Calculated properties

Q: What does MACE-MPA-0 (machine-learned potential) give for orthorhombic ordered Hf<sub>0.5</sub>Ti<sub>0.5</sub>NbN<sub>2</sub> [Pmm2]?
A: The VRH shear modulus G is 166.2 GPa, the VRH Young's modulus is 421.0 GPa, the Poisson's ratio (Voigt–Reuss–Hill average) is 0.266, the longitudinal acoustic velocity (polycrystalline average) is 7.572 km s⁻¹, the polycrystalline transverse sound velocity is 4.274 km s⁻¹ and the Θ<sub>D</sub> (elastic) is 642.7 K.

Q: What does MACE-MPA-0 (machine-learned potential) give for orthorhombic scandium tantalum oxide (ScTaO<sub>4</sub>) [Cmmm] (-1.2% biaxial strain in the (001) plane)?
A: The total energy per atom referenced to zero strain is 3.893 meV/atom and the average in-plane stress (tensile positive) is -4.344 GPa.

Q: What does GFN1-xTB (tight binding) give for a sheet of GeC (-0.8% uniaxial strain along a shortest lattice vector)?
A: The total energy per atom referenced to zero strain is 1.089 meV/atom and the 2D uniaxial stress σ (positive in tension) is -0.940 N/m.

Task: estimate the TPSS result for NiCu5 [C2/m] (-2% biaxial strain in the (001) plane).
Answer: density of states N(E) averaged over approximately E<sub>F</sub> ± 0.2 eV 0.400 states/eV per atom

Q: What does PET-OMAD-S (machine-learned potential) give for hexagonal ordered Si<sub>0.5</sub>Sn<sub>0.5</sub> [P6<sub>3</sub>/mmc]?
A: The volume per atom is 22 Å³ per atom.

Q: What does MACE-MPA-0 (machine-learned potential) give for tetragonal intermetallic NbNiAl<sub>2</sub> [I-4m2] (+3% biaxial strain in the (001) plane, other dimensions held)?
A: The total energy per atom referenced to zero strain is 27.97 meV/atom and the average in-plane stress (tensile positive) is 9.282 GPa.

Task: estimate the DFT (PBE) result for tetragonal ordered Al<sub>0.5</sub>Ga<sub>0.5</sub> [P4/mmm].
Answer: density of states N(E) averaged over approximately E<sub>F</sub> ± 0.2 eV 0.390 states/eV per atom and average v<sub>F</sub> 14.65 10⁵ m/s

Task: estimate the DFT (PBEsol) result for zinc-blende HfN (+2.4% biaxial strain in the (001) plane).
Answer: volume per atom 15 Å³ per atom
Measurements on unstrained HfN (Fm-3m) find a volume of 11.53 Å³/atom (diffraction).

Task: estimate the DFT (PBEsol) result for monoclinic CuLaSTe [P2<sub>1</sub>/c] (+0.75% biaxial strain in the (010) plane).
Answer: m<sub>h</sub>* (harmonic average over directions) 0.302 m_0, total energy per atom referenced to zero strain 0.848 meV/atom and average in-plane stress (tensile positive) 0.889 GPa

Task: estimate the r2SCAN meta-GGA result for cubic SnSrO<sub>3</sub> [Pm-3m] (at 2.5 GPa).
Answer: lattice constant a 4.047 angstrom, ρ<sub>calc</sub> 6.370 g/cm³, average nearest-neighbor distance 2.191 angstrom and min. NN distance for Sn 2.024 angstrom
Experimentally, SnSrO3 (perovskite, Pnma) at ambient pressure has a density of 6.434 g/cm³ (from unit-cell volume).

Q: What does DFT-LDA give for orthorhombic intermetallic Fe<sub>4</sub>Co<sub>3</sub>Pd [Cmmm]?
A: The density of states N(E) averaged over approximately E<sub>F</sub> ± 0.2 eV is 1.096 states/eV per atom, the spin polarization ratio near the Fermi energy is -72.58 % and the maximum local spin moment is 2.780 μB.

Task: estimate the DFT-LDA result for rutile SnO2 [P42/mnm] (-3% uniaxial strain along [001]).
Answer: calculated band gap 1.3 eV
In the lab, unstrained SnO2 (P42/mnm) shows a band gap of 3.6 eV (bulk).